At the SevenNet-l3i5 (machine-learned potential) level, IrCo3GeSi3 (R3) (at 6 GPa) (remark: without LO-TO splitting) shows a highest zone-center phonon frequency of 411 cm⁻¹.

According to DFT-PBE, tetragonal Al8Cr4Lu (I4/mmm, No. 139) has a net magnetic moment of 0.0 μB per atom.

According to PET-MAD-S 1.6 (machine-learned potential), monoclinic Cd6S2SeTe3 (Cm, No. 8) (under biaxial strain of -2% in the (001) plane) has a volume of 30 Å³ per atom.

At the SCAN level, trigonal PbGe (P-3m1, No. 164) shows a formation energy of 0.2 eV per atom.

At the PW91 level, orthorhombic Bi2NbTa (Imm2, No. 44) (remark: without LO-TO splitting) shows a highest zone-center phonon frequency of 203 cm⁻¹.

According to DFT-PBEsol, monoclinic ZnSc2SiO6 (P2_1/c, No. 14) ([100]–[010] shear strain: +2.25%) has an energy relative to the unstrained cell of 1.266 meV/atom and a shear stress of 1.891 GPa.

According to PET-MAD-S 1.6 (machine-learned potential), orthorhombic MoWO6 (Pmm2, No. 25) has a lowest optical phonon at the zone centre (negative if imaginary) of -246.8 cm⁻¹.

At the PET-OMat-S (machine-learned potential) level, a 2D sheet of GeSe (both in-plane lattice constants changed by +1.5%) shows an energy relative to the unstrained cell of 2.772 meV/atom and a mean in-plane stress, positive in tension of 0.663 N/m.

At the DFT-PBEsol level, trigonal Ga2ScYO6 (P-3m1, No. 164) shows a hole mass (harmonic mean over directions) of 1.141 m_e.

At the DFT (LDA) level, orthorhombic Ti2SiGe (Pmmm, No. 47) (under biaxial strain of +2.4% in the (100) plane) shows a volume of 15 Å³ per atom.

At the SevenNet-l3i5 (machine-learned potential) level, orthorhombic NiPdCoFe (Pmmm, No. 47) (remark: without LO-TO splitting) shows a highest zone-center phonon frequency of 249 cm⁻¹.

According to rev-vdW-DF2, rhombohedral Ge2As2STe4 (R3m, No. 160) (under biaxial strain of +1% in the (0001) plane) has a volume of 27 Å³ per atom.

According to PW91, monoclinic BaNCTeCl (P2_1/m, No. 11) (under biaxial strain of +2.4% in the (100) plane) has a computed smallest direct gap of 2.948 eV.

According to MACE-MPA-0 (machine-learned potential), monoclinic ScLuSi2O7 (C2, No. 5) ((100)-plane biaxial strain: +3.6%, cell clamped out of plane) has an energy relative to the unstrained cell of 31.30 meV/atom and a mean in-plane stress, positive in tension of 10.71 GPa.

According to HSE06@PBE, monoclinic PbGeSi2O8 (C2, No. 5) has a computed smallest direct gap of 3.696 eV.

As measured, AgCl (Fm-3m) has a bulk modulus of 44 GPa. According to MACE-MPA-0 (machine-learned potential), rock salt AgCl (Fm-3m, No. 225) has a bulk modulus of 43 GPa.

At the DFT-PBE level, Al4PN3 (P-43m) (remark: doubtful) shows a Vickers hardness (empirical estimate) of 11.28 GPa, a longitudinal speed of sound in a polycrystal of 9.219 km/s, a transverse speed of sound in a polycrystal of 5.053 km/s and an elastic Debye temperature of 716.3 K.

As measured, unstrained TiO2 (rutile, P42/mnm) has a smallest direct gap of 3.2 eV. At the B3LYP level, rutile (TiO2) (under biaxial strain of -1.5% in the (001) plane) shows a computed smallest direct gap of 3.661 eV.

At the DFT (LDA) level, Y2HfSiO7 (Cm) (+0.5% uniaxial strain along [001]) shows a volume of 14 Å³ per atom.

At the PET-MAD-S 1.6 (machine-learned potential) level, monoclinic Al7GaP8 (Pm, No. 6) (uniaxial strain ∥ [010]: -1%) shows a volume of 20 Å³ per atom.

At the DFT-PBEsol level, orthorhombic ScInN2 (Pna2_1, No. 33) (uniaxial strain ∥ [100]: +2.4%) shows an energy relative to the unstrained cell of 3.002 meV/atom and a uniaxial stress, positive in tension of 2.765 GPa.

At the SevenNet-0 (machine-learned potential) level, trigonal Ag2BaSe2 (P-3m1, No. 164) shows a volume of 27 Å³ per atom.

According to PET-OMat-S (machine-learned potential), monoclinic Sn2Si4C3Ge3 (Cm, No. 8) (under biaxial strain of -2.4% in the (010) plane) has a volume of 17 Å³ per atom.

At the DFT-r2SCAN level, rhombohedral Cu2Li7N3 (R-3m, No. 166) shows a volume of 11 Å³ per atom.

According to PET-OMAD-S (machine-learned potential), trigonal SiC2 (P-3m1, No. 164) (under biaxial strain of +0.5% in the (0001) plane) has a volume of 9 Å³ per atom.

At the DFT-PBE level, CaBi2SnO6 (R-3) shows a computed band gap of 2.8 eV.

At the PBE+D3(BJ) level, rhombohedral BiSb3Se2Te4 (R3m, No. 160) shows a volume of 30 Å³ per atom.

At the DFT-r2SCAN level, cubic AlRu2Mo (Fm-3m, No. 225) shows a bulk modulus of 264 GPa.

In experiments on MgGeN2 (Pna21), the band gap is 4.28 eV (film, optical transmittance). According to DFT (LDA), trigonal MgGeN2 (P3m1, No. 156) has a computed band gap of 0.2 eV.

At the WC level, trigonal TaSiCSn (P3m1, No. 156) shows a density of states within about 0.4 eV of the Fermi level of 0.674 states/eV per atom.

At the DFT-PBE level, trigonal Nb5Ta2TiC4 (P3m1, No. 156) shows a density of states within about 0.4 eV of the Fermi level of 0.514 states/eV per atom.

Experiment gives CdS (P63mc) a bulk modulus of 61.5 GPa. According to BLYP, greenockite (CdS) has a bulk modulus of 46 GPa.